- Ta3NbMo2 (P4/mmm): PET-OMat-S (machine-learned potential) lowest optical phonon at the zone centre (negative if imaginary) 60.99 cm⁻¹
- Lu2AuCuGe2 (P3m1), on the lattice of Y2AuCuGe2: r2SCAN (remark: doubtful) Drude plasma energy (along c) 1.285 eV, resistivity times mean free path, ρλ (along c) 108.7 10⁻¹⁶ Ω m²
- CaAl2Si2-type BaCd2As2 (P-3m1, trigonal): r2SCANh calculated smallest direct gap 1.141 eV [lab value: band gap 0.4 eV (CaAl2Si2-type trigonal, ceramic, four-probe electrical resistivity versus temperature)]
- trigonal Mn8SeTe7 (P3m1, trigonal): r2SCAN (remark: not the ground state) largest spin moment on one atom 4.635 μB
- cubic Hf4N (Pm-3m, cubic), -0.75% uniaxial strain along [001]: PBEsol volume 17.6 Å³/atom
- SnGe (Cmcm), on the lattice of AlGe: r2SCAN mean distance to the nearest neighbour 2.815 Å, mean distance from the Sn site to its 4 nearest neighbours 2.892 Å
- RuRhAl2 (P4/mmm): HSE12s density of states within about 0.2 eV of the Fermi level 0.201 states/eV per atom, mean Fermi velocity 10.85 10⁵ m/s
- tetragonal CoNiMn2 (P4/mmm, tetragonal): HSE06 volume 12.5 Å³/atom